First-principles data

DFT-PBE gives TiSiC2 (P3m1) a density of 3.521 g/cm³, a mean distance to the nearest neighbour of 1.926 Å, a lattice constant a of 3.249 Å, a lattice constant c of 5.158 Å and a mean distance from the Ti site to its 4 nearest neighbours of 2.016 Å. DFT-PBE gives MgPt4Sn (F-43m) a density of 14.07 g/cm³, a mean distance to the nearest neighbour of 2.833 Å, a lattice constant a of 7.583 Å and a mean distance from the Pt site to its 6 nearest neighbours of 2.681 Å. DFT (r2SCAN) predicts that Ca2NbSnO6 (I4/m) has a density of 5.061 g/cm³, a mean distance to the nearest neighbour of 2.112 Å, a lattice constant a of 5.609 Å, a lattice constant c of 8.087 Å and a mean distance from the Ca site to its 12 nearest neighbours of 2.845 Å. DFT-PBEsol predicts that Ga4AlN5 (R-3m) has a density of 6.795 g/cm³, a mean distance to the nearest neighbour of 2.087 Å, a lattice constant a of 2.961 Å, a lattice constant c of 36.29 Å and a mean distance from the Ga site to its 6 nearest neighbours of 2.104 Å. DFT-PBEsol predicts that Gd2SbO2 (I4/mmm) has a density of 7.928 g/cm³, a mean distance to the nearest neighbour of 2.487 Å, a lattice constant a of 3.844 Å, a lattice constant c of 13.28 Å and a mean distance from the Sb site to its 20 nearest neighbours of 3.694 Å. Measurements on it find a = 3.89 Å (single crystal, 293 K, single-crystal X-ray diffraction). rev-vdW-DF2 gives MnGeSSe (Pmn2_1) a density of 4.995 g/cm³, a mean distance to the nearest neighbour of 2.549 Å, a lattice constant a of 3.855 Å, a lattice constant b of 10.68 Å, a lattice constant c of 3.853 Å and a mean distance from the Mn site to its 3 nearest neighbours of 2.606 Å. DFT-PBE predicts that KSrTiBiO6 (F-43m) has a density of 5.870 g/cm³, a mean distance to the nearest neighbour of 2.167 Å, a lattice constant a of 8.157 Å and a mean distance from the Ti site to its 6 nearest neighbours of 1.970 Å. DFT-PBE gives wurtzite AlP (P63mc) a density of 2.307 g/cm³, a mean distance to the nearest neighbour of 2.382 Å, a lattice constant a of 3.886 Å, a lattice constant c of 6.380 Å and a mean distance from the Al site to its 4 nearest neighbours of 2.384 Å. In experiments on AlP (cubic, F-43m), the density is 2.4 g/cm³ (300 K). rev-vdW-DF2 predicts that NbW2MoTe8 (Pmm2) has a density of 8.439 g/cm³, a mean distance to the nearest neighbour of 2.748 Å, a lattice constant a of 3.588 Å, a lattice constant b of 13.94 Å, a lattice constant c of 6.206 Å and a mean distance from the Te site to its 3 nearest neighbours of 2.759 Å. DFT (LDA) gives Li2BiH5 (I4/m) (remark: doubtful: the cell's symmetry or starting geometry may have kept it from a lower structure) a density of 3.531 g/cm³, a lattice constant a of 6.846 Å and a lattice constant c of 4.573 Å. DFT-PBE predicts that Nb6HgSn (Pm-3) has a density of 9.719 g/cm³, a mean distance to the nearest neighbour of 2.726 Å, a lattice constant a of 5.311 Å and a mean distance from the Hg site to its 12 nearest neighbours of 2.971 Å. DFT-PBEsol predicts that ScZnTlC2 (P-4m2) has a density of 6.987 g/cm³, a mean distance to the nearest neighbour of 2.265 Å, a lattice constant a of 3.850 Å, a lattice constant c of 5.431 Å and a mean distance from the Tl site to its 6 nearest neighbours of 2.599 Å. DFT-PBE predicts that lithium rubidium sulphate (RbLiSO4) (P6_3) has a density of 2.849 g/cm³, a mean distance to the nearest neighbour of 1.776 Å, a lattice constant a of 5.327 Å, a lattice constant c of 8.940 Å and a mean distance from the Rb site to its 9 nearest neighbours of 3.075 Å. DFT-PBE gives HfMoZr2S8 (C2/m) a density of 4.412 g/cm³, a mean distance to the nearest neighbour of 2.501 Å, a lattice constant a of 12.17 Å, a lattice constant b of 7.396 Å, a lattice constant c of 7.108 Å and a β of the conventional cell of 122.9 °. DFT-PBEsol gives HgNiO2 (R-3m) a density of 9.859 g/cm³, a mean distance to the nearest neighbour of 2.137 Å, a lattice constant a of 2.853 Å, a lattice constant c of 20.88 Å and a mean distance from the Hg site to its 6 nearest neighbours of 2.853 Å. DFT-PBEsol predicts that HgAlGaSe4 (I-4) has a density of 5.745 g/cm³, a mean distance to the nearest neighbour of 2.445 Å, a lattice constant a of 5.716 Å, a lattice constant c of 10.85 Å and a mean distance from the Hg site to its 4 nearest neighbours of 2.648 Å.